DFT results

According to PET-OMat-S (machine-learned potential), intermetallic ScAuAg2 (I4/mmm, no. 139) has an average volume per atom of 18.4 Å³/atom. At the r2SCAN meta-GGA level, MgGa2SnN4 (magnesium gallium tin nitride) (Pmm2, no. 25) shows an average volume per atom of 12.7 Å³/atom. At the r2SCAN meta-GGA level, intermetallic Ta6NiPt (Pm-3, no. 200) shows an average volume per atom of 16.7 Å³/atom. According to r2SCAN meta-GGA, K3H3BrCl2I3 (P1, no. 1) has an average volume per atom of 37.7 Å³/atom. According to r2SCAN meta-GGA, intermetallic ZrAgCu (I4mm, no. 107) has an average volume per atom of 17.1 Å³/atom. At the SevenNet-l3i5 (machine-learned potential) level, Au2Pd2SnSb (gold palladium tin antimonide) (I4mm, no. 107) shows an average volume per atom of 20.1 Å³/atom. According to PET-OMat-S (machine-learned potential), intermetallic CuIr2 (P-3m1, no. 164) has an average volume per atom of 13.8 Å³/atom. At the r2SCAN+SOC level, intermetallic WMoIrCo (Pmmm, no. 47) ((001) biaxial strain, ε = +2.4%) shows an average volume per atom of 14.3 Å³/atom. At the r2SCAN+SOC level, LuRu2GeSi (Fmm2, no. 42) shows an average volume per atom of 16.6 Å³/atom. At the r2SCAN+rVV10 level, Ca3Sc2O7 (calcium scandium oxide) (I4/mmm, no. 139) shows an average volume per atom of 13.4 Å³/atom. At the MACE-MPA-0 (machine-learned potential) level, In4GaP3As2 (R3m, no. 160) (-1.5% uniaxial deformation along [11-20]) shows an average volume per atom of 26.6 Å³/atom. At the PET-OMat-S (machine-learned potential) level, wurtzite-derived Mg2PN3 ((100) biaxial strain, ε = -2%) shows an average volume per atom of 10.8 Å³/atom. Measurements on unstrained Mg2PN3 (Cmc21) find a volume of 10.87 Å³/atom (diffraction). According to PET-OMat-S (machine-learned potential), zinc-blende SiGe has an average volume per atom of 22.0 Å³/atom. At the MS0 level, intermetallic HfAg2Zn (Fm-3m, no. 225) shows an average volume per atom of 17.0 Å³/atom. At the mBEEF level, LaScP2 (lanthanum scandium phosphide) (P4/mmm, no. 123) shows an average volume per atom of 23.7 Å³/atom. According to PET-MAD-S 1.6+D3(BJ) (machine-learned potential), Mg2HgZn2Se5 (I-4m2) (at 2 GPa) has an average volume per atom of 24.2 Å³/atom. At the DFT (PBEsol) level, intermetallic ZrZnSn (P6_3/mmc, no. 194) shows an average volume per atom of 19.1 Å³/atom. According to HSE12s, intermetallic Ta2Nb7 (C2/m, no. 12) ((100) biaxial strain, ε = -1%) has an average volume per atom of 17.8 Å³/atom. At the HSE06 hybrid DFT level, HfTiN2S (I4mm) (-0.5% biaxial strain in the (001) plane) shows an average volume per atom of 18.1 Å³/atom. At the MACE-MPA-0 (machine-learned potential) level, Ba4PtP (barium platinum phosphide) (P2/m, no. 10) ((010) biaxial strain, ε = -0.5%) shows an average volume per atom of 48.5 Å³/atom. According to DFT (PBEsol), HfTi2C2 (hafnium titanium carbide) (R-3m, no. 166) has an average volume per atom of 12.8 Å³/atom. According to r2SCAN+D3(BJ)-ATM+SOC, Rb3Au2I (rubidium gold iodide) (Immm, no. 71) has an average volume per atom of 43.9 Å³/atom. At the r2SCAN meta-GGA level, Ca2PtGaO6 (R-3) shows an average volume per atom of 11.3 Å³/atom. At the HSE06 hybrid DFT level, Ca3SeSi2C (Cmmm, no. 65) shows an average volume per atom of 27.7 Å³/atom. According to r2SCAN+SOC, Ca6PtAg (Amm2) has an average volume per atom of 32.4 Å³/atom. At the r2SCAN meta-GGA level, Pb4Cd2S3Se3 (C2/m) (+2.25% uniaxial strain along [010]) shows an average volume per atom of 26.1 Å³/atom. At the DFT (PBEsol) level, Co5Al4Ge (cobalt aluminum germanide) (P4/mmm, no. 123) (-0.5% uniaxial deformation along [001]) shows an average volume per atom of 11.3 Å³/atom. At the PET-OMAD-S (machine-learned potential) level, ZrSc2Al9 (P-3m1) shows an average volume per atom of 16.9 Å³/atom. At the DFT-LDA level, intermetallic MoPt2Cu (P4/mmm, no. 123) shows an average volume per atom of 13.8 Å³/atom. At the MS1 level, BaPdO3 (P63mc) shows an average volume per atom of 15.4 Å³/atom. At the HSE06 hybrid DFT level, Ca4BiTe2Br (I4/mmm) shows an average volume per atom of 32.4 Å³/atom. At the rev-vdW-DF2 level, intermetallic RbCd5 (P6/mmm, no. 191) shows an average volume per atom of 28.3 Å³/atom.